DFT results

Task: estimate the r2SCAN meta-GGA result for K3Au5Pb (Imma).
Answer: mass density 9.11 g/cc, decomposition energy (negative if stable) -27 meV/atom, atomization energy per atom 2.86 eV atom⁻¹ and DOS at the Fermi level 0.20 per eV per atom

Task: estimate the r2SCAN meta-GGA result for hexagonal Ge1 La2 Te1 (P6₃/mmc).
Answer: mass density 5.93 g/cc, atomization energy per atom 4.97 eV atom⁻¹ and DOS at the Fermi level 0.03 per eV per atom

Q: What does r2SCAN meta-GGA give for tetragonal intermetallic Y₂Pt₂Sn (P4/mbm)?
A: The mass density is 10.39 g/cc, the decomposition energy (negative if stable) is 36 meV/atom, the atomization energy per atom is 5.78 eV atom⁻¹ and the DOS at the Fermi level is 0.44 per eV per atom.

Task: estimate the r2SCAN+U+V result for Cs2InCrCl6 (Fm-3m) (element: Cr).
Answer: mean Hubbard parameter U from r2SCAN linear-response calculations 5.99 eV and metal–ligand ⟨V⟩ (LR, r2SCAN) 0.72 eV

Q: What does DFT (PBE) give for rhombohedral As2 Ca1 I2 La2 (R-3m)?
A: The mass density is 4.64 g/cc and the atomization energy per atom is 4.22 eV atom⁻¹.

Task: estimate the r2SCAN meta-GGA result for anti-CdI2-type dititanium oxide.
Answer: mass density 5.11 g/cc, decomposition energy (negative if stable) -28 meV/atom, atomization energy per atom 6.05 eV atom⁻¹ and DOS at the Fermi level 0.31 per eV per atom
As measured, it has a density of 5 g/cm³ (hexagonal, X-ray density).

Task: estimate the r2SCAN+rVV10 result for 1T-NbS2 (P-3m1).
Answer: ΔEf -1.2 eV atom⁻¹
Experimentally, NbS2 (phase not stated) has a formation enthalpy of -356 kJ/mol, or -1.23 eV/atom (298.15 K).

Q: What does r2SCAN meta-GGA give for tetragonal intermetallic ScCoSn (P4₂/mmc)?
A: The mass density is 6.31 g/cc, the atomization energy per atom is 4.22 eV atom⁻¹ and the DOS at the Fermi level is 0.687 per eV per atom.

Q: What does HSE06 hybrid DFT give for vacancy-ordered double perovskite cesium hexabromopalladate(IV)?
A: The calculated band gap is 1.4 eV.
Measurements on Cs2PdBr6 (Fm-3m) find a band gap of 1.6 eV (indirect).

Q: What does r2SCAN+rVV10 give for Li2AgAs (F-43m)?
A: The mass density is 5.33 g/cc, the decomposition energy (negative if stable) is 40 meV/atom and the atomization energy per atom is 2.88 eV atom⁻¹.

Task: estimate the PBE+U linear response result for perovskite potassium nickel trifluoride (transition: Néel).
Answer: Weiss temperature from linear-response exchange parameters -281 K, spin-wave bandwidth (linear response) 72 meV and magnon velocity vm calculated by the linear-response method 25.4 km s⁻¹
Experimentally, it has a Curie-Weiss temperature of -851 K (fit above 650 K).

Task: estimate the r2SCAN meta-GGA result for orthorhombic B3 C1 N2 Na1 (Amm2).
Answer: atomic volume 11 A^3/atom

Q: What does r2SCAN meta-GGA give for orthorhombic intermetallic CsAuGa (Cmce)?
A: The mass density is 5.88 g/cc, the decomposition energy (negative if stable) is 157 meV/atom, the atomization energy per atom is 2.51 eV atom⁻¹ and the DOS at the Fermi level is 0.20 per eV per atom.

Task: estimate the DFT (PBE) result for tetragonal Nb₄Co₅Sb₅ (niobium cobalt antimonide) (I-4).
Answer: net magnetic moment μ 0.0 μB per atom

Q: What does r2SCAN+rVV10 give for tetragonal PbSnO₂ (lead tin oxide) (P4/nmm)?
A: The net magnetic moment μ is 0.0 μB per atom.

Task: estimate the HSE06 hybrid DFT result for NiTc2O8 (P-3).
Answer: calculated band gap 4.1 eV

Q: What does r2SCAN meta-GGA give for trigonal NaLiThN₂ (sodium lithium thorium nitride) (P3m1)?
A: The net magnetic moment μ is 0.0 μB per atom.

Task: estimate the r2SCAN+U (U by linear response) result for trigonal LiCoFeF₆ (lithium cobalt iron fluoride) (P321) (element: Co).
Answer: r²SCAN+U bandgap Eg (U from r²SCAN linear response, no V) 4.01 eV

Task: estimate the r2SCAN meta-GGA result for shandite Rh₃Sn₂S₂ (R-3m).
Answer: shear modulus 55 GPa and Young's modulus E 143 GPa

Q: What does r2SCAN+rVV10 give for CsCl-type thallium chloride?
A: The atomic volume is 27 A^3/atom.
In experiments on TlCl (Pm-3m), the volume is 29.68 Å³/atom (diffraction).

Task: estimate the r2SCAN+rVV10 result for trigonal barium nitride hydride (P-3m1).
Answer: net magnetic moment μ 0.0 μB per atom

Q: What does HSE06 hybrid DFT give for rhombohedral As3 Bi1 Te6 (R-3m)?
A: The calculated Eg (direct) is 0.58 eV.

Q: What does GW (G0W0@r2SCAN) give for tetragonal Br1 S2 Tl5 (I4/mcm) (start: r²SCAN)?
A: The calculated band gap is 1.0 eV.

Q: What does DFT (PBE) give for rhombohedral PbBi₂Se₄ (lead bismuth selenide) (R-3m)?
A: The mass density is 7.11 g/cc, the decomposition energy (negative if stable) is 1 meV/atom and the atomization energy per atom is 3.08 eV atom⁻¹.

Task: estimate the r2SCAN meta-GGA result for tetragonal Ba1 Cu1 Fe1 O5 Y1 (P4mm).
Answer: calculated Eg (direct) 0.96 eV

Q: What does DFT (PBE) give for rhombohedral potassium chlorate (R3m)?
A: The atomic volume is 18 A^3/atom.
Measurements on KClO3 (P21/m) find a volume of 17.05 Å³/atom (diffraction).

Task: estimate the r2SCAN meta-GGA result for tetragonal intermetallic Rh₃Sn (I4/mmm) (no spin).
Answer: bulk modulus K 224 GPa

Task: estimate the DFT (PBE) result for hexagonal Ba₂NiSi₃ (barium nickel silicide) (P-62m) (no spin).
Answer: ΔEf -0.4 eV atom⁻¹

Task: estimate the r2SCANh result for MoSiN2 (I-42d) (no spin).
Answer: ΔEf -0.3 eV atom⁻¹

Task: estimate the r2SCAN meta-GGA result for orthorhombic F2 Lu1 Se2 Y1 (Immm).
Answer: net magnetic moment μ 0.0 μB per atom

Q: What does HSE06 hybrid DFT give for calcite-type cadmium carbonate?
A: The calculated Eg (direct) is 5.63 eV.

Q: What does r2SCAN fit to orders, Monte Carlo give for trigonal BaRu₂O₆ (barium ruthenium oxide) (P-31m) (transition: Néel)?
A: The Néel point from a spin-model fit to magnetic orders is 375 K.